Simulation summary

Calculations on ZnGeP$_{2}$ (zinc germanium diphosphide) (C2, monoclinic) with MACE-MPA-0 (machine-learned potential) yield a V/N of 21 Å³/atom. In experiments on ZnGeP2 (I-42d), the volume is 20.05 Å³/atom (diffraction).
Calculations on cobalt incorporated on the palladium sublattice (site 1 of 4) in YNb$_{2}$Pd$_{9}$ (I4/mmm, tetragonal) (site fraction 1/18) with optPBE-vdW (remark: doubtful: it includes the strain energy of another functional's geometry) yield a substitutional energy of 1.8 eV.
With PBEsol, we obtain for CdHg$_{2}$SSe$_{2}$ (Cmc2$_{1}$, orthorhombic) a G$_{Hill}$ of 14.58 GPa, a VRH Young's modulus of 40.14 GPa, a Poisson's ratio (Hill) of 0.376, a polycrystalline longitudinal elastic wave velocity v$_{l}$ of 3.226 km s⁻¹, a transverse sound velocity v$_{t}$ of the polycrystalline aggregate of 1.437 km s⁻¹ and an elastic Debye temperature θ$_{D}$ of 159.8 K.
With HSE06, we obtain for a (010) thin film of NbPd$_{2}$ (approximately 10 Å thick, with Pt on the outermost Pd sites) a work function of 4.6 eV.
With vdW-DF-C09, we obtain for niobium incorporated on the titanium sublattice in AlB2-type titanium diboride (P6/mmm, hexagonal) (doped with 6.25% niobium) an electronic density of states near the Fermi level (within about 0.4 eV) of 0.164 states/eV per atom.
Calculations on a (110) thin film of YInBi$_{2}$ (thickness ≈ 9 Å) with HSE06 yield a calculated E$_{gap}$ of 0.0 eV.
With r²SCAN+rVV10, we obtain for MoCo$_{3}$(100) (Pmmn, orthorhombic) (4.0 Å thick) (remark: doubtful) a work function of 5.0 eV.
With PBEsol, we obtain for Ta$_{4}$In(001) (I4/m, tetragonal) (3.5 Å thick) a work function of 3.7 eV.